{"compound": "TiAl2", "space_group": "Cmmm", "system": "+2% uniaxial strain along [010]", "method": "PBE", "length of lattice vector a [Å]": 3.916, "lattice constant b [Å]": 12.39, "c [Å]": 3.988, "D_calc [g/cm^3]": 3.495, "nearest-neighbor distance averaged over all atoms [Å]": 2.747, "min. Al–1NN distance [Å]": 2.731, "experimental value": "TiAl2 (Cmmm): a = 3.959, b = 12.094, c = 4.032 Å (diffraction, on the paper's own axes); unstrained TiAl2 (I41/amd): density = 3.512 g/cm³ (X-ray density)"}
{"compound": "Sr2ZrTiO6", "space_group": "I4/m", "method": "PBEsol", "length of lattice vector a [Å]": 5.619, "c [Å]": 8.084, "D_calc [g/cm^3]": 5.340, "nearest-neighbor distance averaged over all atoms [Å]": 2.099}
{"compound": "rock-salt lithium iodide", "system": "at 2 GPa", "method": "PBE", "length of lattice vector a [Å]": 5.857, "D_calc [g/cm^3]": 4.426, "nearest-neighbor distance averaged over all atoms [Å]": 2.928, "min. I–1NN distance [Å]": 2.928, "distance from iodine to the furthest atom in its first coordination sphere [Å]": 2.928, "ΔV/V [%]": -7.966, "experimental value": "LiI (Fm-3m) at ambient pressure: density = 4.061 g/cm³ (single crystal, 298 K); LiI (rock salt, Fm-3m) at ambient pressure: a = 6.01 Å"}
{"compound": "ZrVS4", "space_group": "Pc", "system": "spins ferromagnetic", "method": "PBEsol", "length of lattice vector a [Å]": 5.860, "lattice constant b [Å]": 6.150, "c [Å]": 5.827, "D_calc [g/cm^3]": 4.278, "nearest-neighbor distance averaged over all atoms [Å]": 2.397, "β angle of the conventional unit cell [degrees]": 91.55}
{"compound": "MgCdZn4O6", "space_group": "P3m1", "system": "+0.5% uniaxial strain along [1-100]", "method": "PBEsol", "length of lattice vector a [Å]": 3.297, "c [Å]": 16.04, "D_calc [g/cm^3]": 5.455, "nearest-neighbor distance averaged over all atoms [Å]": 1.986, "min. O–1NN distance [Å]": 1.951, "distance from oxygen to the furthest atom in its first coordination sphere [Å]": 2.215}
{"compound": "PtNi3SiGe3", "space_group": "Pm", "system": "-2% biaxial strain in the (001) plane", "method": "PBEsol", "length of lattice vector a [Å]": 5.255, "lattice constant b [Å]": 3.406, "c [Å]": 5.952, "D_calc [g/cm^3]": 9.619, "nearest-neighbor distance averaged over all atoms [Å]": 2.330, "min. Si–1NN distance [Å]": 2.227}
{"compound": "FePSe3", "space_group": "R-3", "system": "at 6 GPa", "method": "PBE+D3(BJ)", "remark": "doubtful", "length of lattice vector a [Å]": 6.136, "c [Å]": 15.47, "D_calc [g/cm^3]": 6.393, "nearest-neighbor distance averaged over all atoms [Å]": 2.296, "min. Fe–1NN distance [Å]": 2.341, "distance from iron to the furthest atom in its first coordination sphere [Å]": 2.357}
{"compound": "Ba3B2As4", "space_group": "P212121", "method": "PBEsol", "length of lattice vector a [Å]": 4.766, "lattice constant b [Å]": 13.49, "c [Å]": 16.89, "D_calc [g/cm^3]": 4.483, "nearest-neighbor distance averaged over all atoms [Å]": 2.299, "min. B–1NN distance [Å]": 1.862}
{"compound": "HfTi3O8", "space_group": "Cmmm", "method": "PBE", "length of lattice vector a [Å]": 6.622, "lattice constant b [Å]": 6.666, "c [Å]": 6.078, "D_calc [g/cm^3]": 5.571, "nearest-neighbor distance averaged over all atoms [Å]": 1.976, "min. Hf–1NN distance [Å]": 2.071}
{"compound": "Cd3PSb", "space_group": "Pmm2", "system": "+1% biaxial strain in the (001) plane", "method": "PBEsol", "length of lattice vector a [Å]": 4.336, "lattice constant b [Å]": 4.593, "c [Å]": 6.637, "D_calc [g/cm^3]": 6.156, "nearest-neighbor distance averaged over all atoms [Å]": 2.718, "min. Cd–1NN distance [Å]": 2.655}
{"compound": "zinc aluminate spinel", "space_group": "Fd-3m", "method": "PBEsol", "length of lattice vector a [Å]": 8.112, "D_calc [g/cm^3]": 4.562, "nearest-neighbor distance averaged over all atoms [Å]": 1.927, "min. Al–1NN distance [Å]": 1.923, "distance from aluminum to the furthest atom in its first coordination sphere [Å]": 1.923, "experimental value": "a = 8.085 Å (gahnite, spinel, 299 K, X-ray diffraction), density = 4.55 g/cm³ (gahnite)"}
{"compound": "WSiC2", "space_group": "P3m1", "system": "-2.4% biaxial strain in the (0001) plane", "method": "PBEsol", "length of lattice vector a [Å]": 3.014, "c [Å]": 5.654, "D_calc [g/cm^3]": 8.810, "nearest-neighbor distance averaged over all atoms [Å]": 1.909, "min. Si–1NN distance [Å]": 1.843, "distance from silicon to the furthest atom in its first coordination sphere [Å]": 1.930}
{"compound": "BaAl2B2O7", "space_group": "R32", "system": "-3% biaxial strain in the (0001) plane", "method": "PBEsol", "length of lattice vector a [Å]": 4.866, "c [Å]": 25.40, "D_calc [g/cm^3]": 3.107, "nearest-neighbor distance averaged over all atoms [Å]": 1.556, "min. O–1NN distance [Å]": 1.370, "distance from oxygen to the furthest atom in its first coordination sphere [Å]": 1.684, "experimental value": "unstrained BaAl2B2O7 (R32): a = 5.001, c = 24.387 Å (single crystal)"}
{"compound": "W3S4Se2", "system": "sheet, -3% uniaxial strain along a shortest lattice vector", "method": "PBEsol", "length of lattice vector a [Å]": 3.092, "lattice constant b [Å]": 16.64, "nearest-neighbor distance averaged over all atoms [Å]": 2.413, "out-of-plane distance between the outermost atoms [Å]": 3.331, "min. W–1NN distance [Å]": 2.384, "distance from tungsten to the furthest atom in its first coordination sphere [Å]": 2.534}
{"compound": "Y4AsPSe3", "space_group": "P-6m2", "method": "r2SCAN", "length of lattice vector a [Å]": 8.567, "c [Å]": 3.901, "D_calc [g/cm^3]": 4.678, "nearest-neighbor distance averaged over all atoms [Å]": 2.820}
{"compound": "β-NaFeO2-type lithium indium diselenide", "method": "r2SCAN", "length of lattice vector a [Å]": 7.254, "lattice constant b [Å]": 8.472, "c [Å]": 6.862, "D_calc [g/cm^3]": 4.406, "nearest-neighbor distance averaged over all atoms [Å]": 2.561, "experimental value": "a = 7.204, b = 8.428, c = 6.805 Å (powder XRD, on the paper's own axes), density = 4.47 g/cm³ (orthorhombic)"}
{"compound": "cadmium metavanadate (CdV2O6)", "space_group": "Fm-3m", "system": "at 5 GPa", "method": "PBE", "length of lattice vector a [Å]": 7.428, "D_calc [g/cm^3]": 5.028, "nearest-neighbor distance averaged over all atoms [Å]": 1.943, "min. V–1NN distance [Å]": 1.857, "distance from vanadium to the furthest atom in its first coordination sphere [Å]": 1.857, "ΔV/V [%]": -2.448, "experimental value": "CdV2O6 (C2/m) at ambient pressure: density = 4.28 g/cm³"}
{"compound": "B2NAs", "space_group": "P-4m2", "system": "-0.5% biaxial strain in the (110) plane", "method": "r2SCAN", "length of lattice vector a [Å]": 2.987, "c [Å]": 4.258, "D_calc [g/cm^3]": 4.831, "nearest-neighbor distance averaged over all atoms [Å]": 1.779, "min. As–1NN distance [Å]": 1.971, "distance from arsenic to the furthest atom in its first coordination sphere [Å]": 1.971}
{"compound": "ScGe2SbTe5", "space_group": "P3m1", "method": "rev-vdW-DF2", "length of lattice vector a [Å]": 4.214, "c [Å]": 17.08, "D_calc [g/cm^3]": 6.007, "nearest-neighbor distance averaged over all atoms [Å]": 2.930}
{"compound": "Hf2NbN3", "space_group": "P-3m1", "system": "+1.5% uniaxial strain along [0001]", "method": "PBEsol", "length of lattice vector a [Å]": 3.140, "c [Å]": 7.807, "D_calc [g/cm^3]": 12.26, "nearest-neighbor distance averaged over all atoms [Å]": 2.217, "min. Nb–1NN distance [Å]": 2.236, "distance from niobium to the furthest atom in its first coordination sphere [Å]": 2.236}
{"compound": "BaCa2Fe6O12", "space_group": "P-6", "method": "PBE+U", "length of lattice vector a [Å]": 9.495, "c [Å]": 3.086}
{"compound": "BaNi2Mn2O8", "space_group": "R-3", "method": "PBE+U", "length of lattice vector a [Å]": 5.030, "c [Å]": 22.69}
{"compound": "alpha-quartz germanium dioxide", "system": "-1.2% biaxial strain in the (0001) plane", "method": "PBE", "length of lattice vector a [Å]": 5.027, "c [Å]": 5.801, "D_calc [g/cm^3]": 4.106, "nearest-neighbor distance averaged over all atoms [Å]": 1.765, "min. O–1NN distance [Å]": 1.765, "distance from oxygen to the furthest atom in its first coordination sphere [Å]": 1.771, "experimental value": "unstrained GeO2 (trigonal, C8 type, P3121): density = 4.23 g/cm³; unstrained GeO2 (α-quartz type, P3221): a = 4.984, c = 5.648 Å"}
{"compound": "Cr2AuO4", "space_group": "Fd-3m", "method": "PBE+U", "length of lattice vector a [Å]": 8.763}
{"compound": "PdNi3GeSi3", "space_group": "Pm", "method": "PBEsol", "length of lattice vector a [Å]": 5.259, "lattice constant b [Å]": 3.410, "c [Å]": 5.731, "D_calc [g/cm^3]": 7.101, "nearest-neighbor distance averaged over all atoms [Å]": 2.316, "β angle of the conventional unit cell [degrees]": 90.34}
{"compound": "Ba2MoWO8", "space_group": "I-4", "method": "PBE", "length of lattice vector a [Å]": 5.668, "c [Å]": 12.87, "D_calc [g/cm^3]": 5.482, "nearest-neighbor distance averaged over all atoms [Å]": 1.953}
{"compound": "W2MoO9", "space_group": "Cmmm", "system": "+0.75% biaxial strain in the (001) plane", "method": "PBE", "length of lattice vector a [Å]": 7.515, "lattice constant b [Å]": 12.99, "c [Å]": 3.826, "D_calc [g/cm^3]": 5.404, "nearest-neighbor distance averaged over all atoms [Å]": 1.920, "min. Mo–1NN distance [Å]": 1.913}
{"compound": "baddeleyite-type titanium dioxide", "method": "r2SCAN", "length of lattice vector a [Å]": 4.810, "lattice constant b [Å]": 4.876, "c [Å]": 5.038, "D_calc [g/cm^3]": 4.557, "nearest-neighbor distance averaged over all atoms [Å]": 1.918, "β angle of the conventional unit cell [degrees]": 99.84, "experimental value": "density = 4.72 g/cm³ (akaogiite)"}
{"compound": "In2Al3P2As3", "space_group": "Cm", "method": "PBE", "length of lattice vector a [Å]": 13.62, "lattice constant b [Å]": 4.109, "c [Å]": 10.09, "D_calc [g/cm^3]": 4.039, "nearest-neighbor distance averaged over all atoms [Å]": 2.452, "β angle of the conventional unit cell [degrees]": 119.6}
{"compound": "As2Se3", "space_group": "C2/m", "system": "-1% uniaxial strain along [001]", "method": "PBE+D3(BJ)", "length of lattice vector a [Å]": 13.26, "lattice constant b [Å]": 3.759, "c [Å]": 9.183, "D_calc [g/cm^3]": 5.642, "nearest-neighbor distance averaged over all atoms [Å]": 2.540, "min. As–1NN distance [Å]": 2.467, "experimental value": "As2Se3 (C2/m): a = 13.37, b = 3.73, c = 9.31 Å (powder, diffraction, on the paper's own axes); unstrained As2Se3 (amorphous): density = 4.62 g/cm³ (290 K)"}
{"compound": "Li2VSe2", "space_group": "P-4m2", "method": "PBEsol", "length of lattice vector a [Å]": 4.161, "c [Å]": 5.926, "D_calc [g/cm^3]": 3.606, "nearest-neighbor distance averaged over all atoms [Å]": 2.525}
{"compound": "SrNiBO4", "space_group": "Ccc2", "method": "PBE+U", "length of lattice vector a [Å]": 8.918, "lattice constant b [Å]": 15.98, "c [Å]": 5.938}